Calculated properties

r2SCAN run on Li2CuSbS4 [Pc], -2% biaxial strain in the (001) plane finished: mean atomic volume = 20.6 A^3/atom
PET-MAD-S 1.6 (machine-learned potential) run on hexagonal Ag3AsCa3P2 [P-6, #174] finished: mean atomic volume = 20.4 A^3/atom
PBEsol run on rhombohedral AgRu3Y2 [R-3m, #166] finished: mean atomic volume = 17.8 A^3/atom
PET-MAD-S 1.6 (machine-learned potential) run on hexagonal As2LiPdSr2 [P-6m2, #187], uniaxial strain ε = +0.5% along [010] finished: mean atomic volume = 23.6 A^3/atom
PBEsol run on monoclinic N2ScY [C2/m, #12] finished: mean atomic volume = 12.7 A^3/atom
PBEsol run on rhombohedral CuIrSr2 [R3m, #160] finished: mean atomic volume = 29.9 A^3/atom
rVV10 run on C30H36Br2N2S4 [P-1] finished: mean atomic volume = 10.4 A^3/atom
PET-MAD-S 1.6 (machine-learned potential) run on hexagonal As2BaZr [P6_3/mmc, #194], biaxially strained by +0.5% in the (10-10) plane finished: mean atomic volume = 27.1 A^3/atom
mBEEF run on tetragonal GaPd2 [I4/mcm, #140] finished: mean atomic volume = 14.8 A^3/atom [lab value: GaPd2 (Pnma): volume 14.54 Å³/atom (diffraction)]
r2SCAN run on rhombohedral Cl3H4NPb [R3, #146] finished: mean atomic volume = 19.5 A^3/atom
PET-OMat-S (machine-learned potential) run on half-Heusler TiCoSb [F-43m] finished: mean atomic volume = 17.0 A^3/atom
r2SCAN run on monoclinic Ag2GeSe8SiSn2 [C2, #5] finished: mean atomic volume = 29.5 A^3/atom
PET-OMat-S+D3(BJ) (machine-learned potential) run on C28H20N2O4 [C2/c], at 1.5 GPa finished: mean atomic volume = 8.7 A^3/atom [lab value: C28H20N2O4 (C2/c) at ambient pressure: volume 9.51 Å³/atom (123 K, diffraction)]
CHGNet 0.3.0+D3(BJ) (machine-learned potential) run on tetragonal CaH2 [P4/nmm, #129] finished: mean atomic volume = 11.6 A^3/atom [lab value: CaH2 (Pnma): volume 12.23 Å³/atom (293 K, diffraction)]
r2SCAN run on triclinic CoMnNi8Pd2 [P-1, #2], biaxially strained by +1.6% in the (001) plane finished: mean atomic volume = 11.9 A^3/atom
PBEsol run on tetragonal NiTiZn5 [P4/mmm, #123] finished: mean atomic volume = 14.3 A^3/atom
PBEsol run on rhombohedral Ni3Pt4 [R3, #146], spin polarization neglected finished: mean atomic volume = 13.2 A^3/atom
PBEsol run on tetragonal AlBPSb [P-4m2, #115] finished: mean atomic volume = 19.0 A^3/atom
PBEsol run on tetragonal Fe5Sn7 [I4mm, #107] finished: mean atomic volume = 18.0 A^3/atom
PBEsol run on K2CuAuCl6 [I4/mmm] finished: mean atomic volume = 25.0 A^3/atom
HSE06 run on tetragonal Al5Rh2Ta [I4/mmm, #139] finished: mean atomic volume = 14.6 A^3/atom
PET-OMAD-S (machine-learned potential) run on tetragonal Al3Mo2 [I4/mmm, #139], external pressure of 1.5 GPa finished: mean atomic volume = 15.0 A^3/atom
MACE-MPA-0 (machine-learned potential) run on Pd2AuTl [P42/mmc], at 4 GPa finished: mean atomic volume = 17.4 A^3/atom
LDA run on tetragonal As2PSc4Se [P4/mmm, #123] finished: mean atomic volume = 18.8 A^3/atom
PBEsol run on orthorhombic Au2BaP4 [Fddd, #70], external pressure of 2 GPa finished: mean atomic volume = 21.3 A^3/atom [lab value: Au2BaP4 (Fddd) at ambient pressure: volume 22.54 Å³/atom (293 K, diffraction)]
AM05 run on 2H-NiO3Sr, biaxially strained by +0.8% in the (11-20) plane finished: mean atomic volume = 11.9 A^3/atom
PBEsol run on monoclinic Cu2K2S4Th [C2/m, #12] finished: mean atomic volume = 22.4 A^3/atom
PBEsol run on Pb2CrWO6 [Fm-3m], -1.6% uniaxial strain along [110] finished: mean atomic volume = 12.0 A^3/atom
SevenNet-l3i5 (machine-learned potential) run on hexagonal K2NbS4V [P-6m2, #187] finished: mean atomic volume = 20.0 A^3/atom
r²SCAN+rVV10 run on hexagonal Ge4N2PbZn [P-6m2, #187] finished: mean atomic volume = 17.6 A^3/atom
r2SCAN run on rhombohedral CuIO2Sr2 [R-3m, #166], biaxially strained by -2.4% in the (0001) plane finished: mean atomic volume = 23.3 A^3/atom
PBEsol run on tetragonal CoNb5W4 [P4/mmm, #123], biaxially strained by -3% in the (100) plane (remark: not the ground state; doubtful) finished: mean atomic volume = 15.5 A^3/atom